Calculated properties

Calculations on FPb$_{2}$S$_{2}$Tl in I4/mmm with rev-vdW-DF2 yield a formation enthalpy of -0.95 eV atom⁻¹. With GGA-PBE, we obtain for Be$_{2}$IrRu in Fm$\bar{3}$m a formation enthalpy of -0.36 eV atom⁻¹. With r2SCANh, we obtain for RbCuTiTe3 in Pnna a formation enthalpy of -0.85 eV atom⁻¹. Calculations on CsGaH$_{4}$ in F$\bar{4}$3m with r²SCAN yield a formation enthalpy of -0.26 eV atom⁻¹. Calculations on CoHf$_{3}$Te$_{2}$Zr$_{3}$ in P$\bar{6}$2m with r2SCAN+rVV10 yield a formation enthalpy of -0.52 eV atom⁻¹. With r²SCAN, we obtain for IrP in P21/c (no spin) a formation enthalpy of -0.47 eV atom⁻¹. Calculations on BaPd2 in P63/mmc with r²SCAN yield a formation enthalpy of -0.60 eV atom⁻¹. With r²SCAN, we obtain for Po$_{2}$Sr in I4/mcm a formation enthalpy of -1.13 eV atom⁻¹. With r2SCAN+rVV10, we obtain for Ca$_{2}$Cl$_{2}$HgO$_{2}$ in C2/m a formation enthalpy of -2.35 eV atom⁻¹. Calculations on BePtSi in C222$_{1}$ with r²SCAN yield a formation enthalpy of -0.55 eV atom⁻¹. With optB86b-vdW, we obtain for InGaS3 in P-3m1 a formation enthalpy of -0.63 eV atom⁻¹. Calculations on magnesium metaniobate (MgNb$_{2}$O$_{6}$) in P$\bar{3}$ with r²SCAN yield a formation enthalpy of -2.90 eV atom⁻¹. Experiment gives MgNb2O6 (Pbcn) a formation enthalpy of -2576 kJ/mol (powder, DSC heat of reaction of MgO with Nb2O5).